Simulation summary

| Compound | Space group | Theory | Volume [Å³/atom] | observed |
|---|---|---|---|---|
| Ag3Hg2In | P-3m1, #164 | DFT (r2SCAN) | 20.1 | - |
| TaNbMo2B4 | Pm, #6 | DFT-PBEsol | 10.6 | - |
| CaCdGe2N4 | I-4 | DFT (r2SCAN) | 13.3 | - |
| TlBa2W2ReO12 | C2/c, #15 | DFT (r2SCAN) | 17.2 | - |
| OsNb8Mo3O32 | P1, #1 | hybrid DFT (HSE06) | 13.9 | - |
| LiGdGe30Te24Se8 | Cm, #8 | r2SCAN+rVV10 | 26.5 | - |
| YHf3N5 | Cmcm, #63 | hybrid DFT (HSE06) | 12.5 | - |
| Pb3In2Te3I2 | Cmcm, #63 | DFT (r2SCAN) | 43.9 | - |
| Ni3GeSe2 | P63/mmc, #194 | DFT (r2SCAN) | 16.6 | - |
| Ti2O2(SO4)(OH)2·2H2O | C2/c, #15 | DFT (r2SCAN) | 10.9 | - |
| O3-NaCoO2 | R-3m, #166 | r2SCAN+U | 9.3 | - |
| V2O3 | Ia-3, #206 | hybrid DFT (HSE06) | 10.3 | V2O3 (R-3c): volume = 9.88 Å³/atom (diffraction) |
| YB3C3 | Cmme, #67 | DFT (r2SCAN) | 10.6 | - |
| Ti8C7 | P-1, #2 | DFT (r2SCAN) | 10.8 | - |
| Hf2Sb | I4/mmm | DFT-PBEsol | 21.3 | - |
| Li2CaMo6Se8 | P-1, #2 | DFT (r2SCAN) | 19.9 | - |